Calculated properties

Compound  Symmetry  Case  Method  Remark  Result  observed
BaScPI2  P-6m2  at 6 GPa  r²SCAN  -  mh* (harmonic average over directions) 0.248 m_0  -
ordered Ga0.2Al0.8P  R3m  biaxially strained by +3% in the (0001) plane  r²SCAN  -  mh* (harmonic average over directions) 0.336 m_0  -
HgCdS2  Cm  on the lattice of HgZnS2  PBE  -  mh* (harmonic average over directions) 0.193 m_0  -
WO3  Pm-3m  -  PBEsol  doubtful  mh* (harmonic average over directions) 1.693 m_0  -
CdTeMoO6  P-421m  -4.5% biaxial strain in (001), no Poisson relaxation  rev-vdW-DF2  doubtful  mh* (harmonic average over directions) 1.749 m_0  -
Cd4Zn2SSe5  P3m1  -1% biaxial strain in the (0001) plane  r²SCAN  -  mh* (harmonic average over directions) 0.353 m_0; strain energy Es 1.881 meV per atom; half-trace of the in-plane stress tensor (compression negative) -0.998 GPa  -
GeSi5C6  P3m1  -  r²SCAN  -  mh* (harmonic average over directions) 0.587 m_0  -
ordered LiTa0.5Nb0.5O3  R-3  at 12 GPa  PBEsol  doubtful  mh* (harmonic average over directions) 1.628 m_0  -
trirutile-type Ta2MgO6  -  -  PBEsol  -  mh* (harmonic average over directions) 1.968 m_0  -
WMoS2Se2  P-6m2  -  PBE+D3(BJ)  -  mh* (harmonic average over directions) 0.753 m_0; shear modulus (VRH average) 46.13 GPa; Hill-averaged Young's modulus 110.5 GPa; elastic stiffness coefficient c11 218.3 GPa; elastic stiffness coefficient c12 45.47 GPa  -
Zn3P2O8  C2/c  +0.8% uniaxial strain along [010]  PBE  doubtful  mh* (harmonic average over directions) 3.384 m_0  -
GeSi2N4  Pm  uniaxial strain ∥ [001]: -3%, transverse dimensions constant  AM05  -  mh* (harmonic average over directions) 1.164 m_0  -
Sn2AlLiO6  R3  -  PBE  doubtful  mh* (harmonic average over directions) 1.875 m_0  -
delafossite CuAlO2  R-3m  -  PBEsol  doubtful  mh* (harmonic average over directions) 1.863 m_0  hole mass = 0.6 m_e (delafossite 3R, single crystal, in the basal plane, 300 K, ARPES)
Ta2O5  Cmmm  +1% biaxial strain in (100), no Poisson relaxation  PBE+rVV10L  -  mh* (harmonic average over directions) 2.212 m_0  -
Sc2BiLaO6  P-3m1  -  PBE  -  mh* (harmonic average over directions) 1.507 m_0  -
Nb2Pd3Te8  Pbam  -  r²SCAN  doubtful: the gap is so narrow that the bands may be inverted  mh* (harmonic average over directions) 0.566 m_0  -
Zr3Cl4F2  -  2D sheet, in-plane uniaxial ε = +1.5%, ⊥ shortest lattice translation, other dimensions kept constant  PW91  -  mh* (harmonic average over directions) 0.527 m_0  -
HfSi3C4  P3m1  at 6 GPa  GFN1-xTB (tight binding)  doubtful  mh* (harmonic average over directions) 2.492 m_0  -
Sr2CaHf2O7  I4mm  at 4.5 GPa  PBE  -  mh* (harmonic average over directions) 1.368 m_0  -
Y3GaN4  P-43m  -  PBE  -  mh* (harmonic average over directions) 1.499 m_0  -
ScCuNF  P3m1  -  r²SCAN  doubtful  mh* (harmonic average over directions) 6.004 m_0  -
AlInO3  R3c  at the lattice parameters of ScAlO3  PBE  -  mh* (harmonic average over directions) 2.438 m_0  -
Li2MgNb2O7  I4/mmm  -  PBE  doubtful  mh* (harmonic average over directions) 2.179 m_0  -